Computed values

[r2SCAN+rVV10] Pb4GeTeS4 (space group R-3m): shear modulus = 34 GPa, Young's modulus of elasticity = 84 GPa
[r2SCAN] Ni2CeSi3 (space group I4/mmm): shear modulus = 85 GPa, Young's modulus of elasticity = 214 GPa
[HSE06] ZrCaGeO5 (space group P-1): calculated Eg = 5.69 eV
[r2SCAN] perovskite GaLuO3, (121) slab: surface energy per unit area = 1.49 J/m2
[r2SCAN+D4] 2H-MoTe2: energy per unit area required to peel a layer from the bulk = 20.0 meV/Å², exfoliation energy per unit area without the van der Waals term = 4.86 meV/Å²
[r2SCAN] MnScSi2 (space group Pbam): bulk modulus = 106 GPa
[r2SCAN] Ho3Ge2Si3 (space group P-62c) (remark: 4f moments left out): net spin moment = 0.00 μB per atom
[r2SCAN+rVV10] Y2ReC2 (space group Pnma), (011) surface: surface energy per unit area = 2.00 J/m2
[r2SCAN] Sn2Ca5 (space group Cccm), (112) slab: surface energy per unit area = 0.63 J/m2
[r2SCAN] VGaMn3Se8 (space group R3m): bulk modulus = 49 GPa
[r2SCAN] LuPaTc2 (space group Fm-3m): surface energy of the most stable facet and termination = 1.37 J/m2
[r2SCAN+rVV10] SnCs2Se3 (space group C2/m), (11-1) slab (remark: about 0.8 eV more on a face of like energy): depth of the conduction band minimum below the vacuum level in semilocal DFT = 2.40 eV, semilocal ionisation potential IP = E_vac − EV = 4.70 eV
[the study of a defect (r2SCAN+rVV10, against HSE06's band edges)] CuAu-ordered In0.5Ga0.5Sb, sulfur at an interstitial site: mid-gap defect formation energy in the most favourable chemical-potential limit = 1.92 eV, interstitial formation energy at mid-gap (elemental reference) = 0.78 eV
[r2SCAN] IrV6Si (space group F4_132), elements: metals: minimum site-exchange energy of two unlike atoms = 0.13 eV
[r2SCAN+rVV10] Ru2Dy5Te2 (space group Cmce): average volume per atom = 25.5 Å^3/atom
[r2SCAN] IrAg2O4 (space group C2/m) (remark: the magnetic order is undecided): site magnetic moment (max.) = 0.32 μ_B, saturation magnetization = 0.11 T, unsigned degree of spin polarisation at EF = 57 %, energy of the lowest non-ferromagnetic order relative to the ferromagnetic state = 2 meV per magnetic atom
[r2SCAN] Nb3C (space group Pmmn): shear modulus = 91 GPa, Young's modulus of elasticity = 238 GPa
[r2SCAN+rVV10] LaTe3 (space group Cmcm), (010) slab: vacuum work function = 5.21 eV [observed: LaTe3 (Cmcm): work function = 4.7 eV (film, 20 nm, (010) face, Kelvin probe force microscopy immediately after exfoliation)]
[r2SCAN+rVV10] Zn2MgTe3 (space group Cc), (010) slab: depth of the conduction band minimum below the vacuum level in semilocal DFT = 3.47 eV, semilocal ionisation potential IP = E_vac − EV = 5.65 eV
[HSE06] Nb7Ti8La8Ba12SbO60 (space group P3m1): calculated energy gap including spin-orbit interaction = 4.04 eV
[r2SCAN+rVV10] ZrCu3Se3 (space group P-1): average volume per atom = 18.3 Å^3/atom
[r2SCAN+U] MgV3O9 (space group C2/c): average volume per atom = 15.9 Å^3/atom
[r2SCAN] ordered Sn0.125Ge0.875 (space group P-43m): average volume per atom = 24.3 Å^3/atom
[HSE06] InAgTeS (space group I2_12_12_1): calculated Eg = 1.16 eV